Computed values

formula & space group & system & theory & V/N [A^3/atom] & experiment \\
\hline
TaReAl10 & P312 & - & GGA-PBEsol & 15.3 & - \\
Co2RhNiP2 & P-62m & at 5 gigapascals & CHGNet 0.3.0 (machine-learned potential) & 11.4 & - \\
CuPt-ordered In0.5Ga0.5Sb & - & at 1.5 gigapascals & GGA-PBE & 31.9 & - \\
antiperovskite Mn3GaC & - & magnetic moments reversed on every other (111) plane & GGA-PBE & 11.3 & Mn3GaC (Pm-3m): volume = 11.83 Å³/atom (diffraction) \\
ordered In0.25Ga0.75P & R3m & - & GGA-PBEsol & 21.4 & - \\
ordered Ga0.5Al0.5N & P3m1 & under biaxial strain of +2% in the (0001) plane & PET-OMat-S (machine-learned potential) & 11.5 & - \\
InGaAlP3 & P3m1 & - & GGA-PBE & 22.6 & - \\
TaNb2BiO10 & Amm2 & - & GGA-PBE & 18.1 & - \\
LiAuI4 & P21/c & - & PET-OMAD-S+D3(BJ) (machine-learned potential) & 29.2 & volume = 33.09 Å³/atom (diffraction) \\
Ta5NbN3 & Cm & - & GGA-PBE & 13.5 & - \\
SnSi2Ge3 & P3m1 & - & SevenNet-l3i5 (machine-learned potential) & 24.2 & - \\
Mg3AsH3 & Pm-3m & - & LDA & 16.5 & - \\